## AgVP2Se6 in C2, No. 5
r2SCAN+rVV10 results
mean atomic volume: 24 Å^3/atom
experiment: volume 23.35 Å³/atom (diffraction)

## Hf3O4S2 in P-3m1
r2SCAN+rVV10 results
mean atomic volume: 15 Å^3/atom

## SrMgSn in Pnma, No. 62
r2SCAN meta-GGA results
mean atomic volume: 30 Å^3/atom
experiment: volume 29.35 Å³/atom (diffraction)

## KFeO2 in P3221, No. 154
r2SCAN+U results
mean atomic volume: 16 Å^3/atom
experiment: KFeO2 (Pbca): volume 15.55 Å³/atom (diffraction)

## Pa2Sc2ZrPt5 in Cmcm, No. 63, spin-unpolarized
r2SCAN meta-GGA results
mean atomic volume: 20 Å^3/atom

## RbTiF5 in P21, No. 4
r2SCAN+U results
mean atomic volume: 16 Å^3/atom

## Fe2SiO4F in C2/c, No. 15
PBE+U results
mean atomic volume: 12 Å^3/atom

## ZrMoSb in Pnma, No. 62
r2SCAN meta-GGA results
mean atomic volume: 20 Å^3/atom

## CsCaSb in P4/nmm, No. 129
r2SCAN+rVV10 results
mean atomic volume: 43 Å^3/atom

## LaCoSn in P4/nmm, No. 129
DFT (PBE) results
mean atomic volume: 24 Å^3/atom

## PBr4Cl in P-43m, No. 215
r2SCAN+D4 results
mean atomic volume: 34 Å^3/atom

## Na3CoGeO5 in P21, No. 4
r2SCAN+U results
mean atomic volume: 14 Å^3/atom

## WSCl4 in P-1, No. 2
DFT (PBE) results
mean atomic volume: 38 Å^3/atom
experiment: WSCl4 (P21/c): volume 25.92 Å³/atom (diffraction)

## CuTiF7 in Imma, No. 74
r2SCAN meta-GGA results
mean atomic volume: 14 Å^3/atom

## Li4NiPtSb2 in I-42d, No. 122
r2SCAN meta-GGA results
mean atomic volume: 15 Å^3/atom

## Li2Ni3CoO8 in P-1, No. 2
r2SCAN+U results
mean atomic volume: 9 Å^3/atom

## Cr2RuO6 in P42/mnm, No. 136
r2SCAN+U results
mean atomic volume: 10 Å^3/atom

## BaCa(CO3)2 in R32
HSE06 hybrid DFT results
mean atomic volume: 14 Å^3/atom
experiment: BaCa(CO3)2 (P21): volume 13.45 Å³/atom (diffraction)

## Ac2CoMnO6 in P63mc, No. 186
r2SCAN+U results
mean atomic volume: 13 Å^3/atom

## L12 CrNi3
r2SCAN meta-GGA results
mean atomic volume: 11 Å^3/atom

## 2H-CdI2 in P-3m1, No. 164
HSEsol results
mean atomic volume: 36 Å^3/atom
experiment: CdI2 (P3m1): volume 35.47 Å³/atom (diffraction)

## IrTaTe4 in C2/m
r2SCAN+rVV10 results
mean atomic volume: 27 Å^3/atom

## Tl2Hg3S4 in C2, No. 5
r2SCAN+rVV10 results
mean atomic volume: 29 Å^3/atom
experiment: Tl2Hg3S4 (C2/c): volume 25.07 Å³/atom (293 K, diffraction)

## GdPt in Cmcm
r2SCAN meta-GGA results
mean atomic volume: 23 Å^3/atom
experiment: GdPt (Pnma): volume 22.25 Å³/atom (diffraction)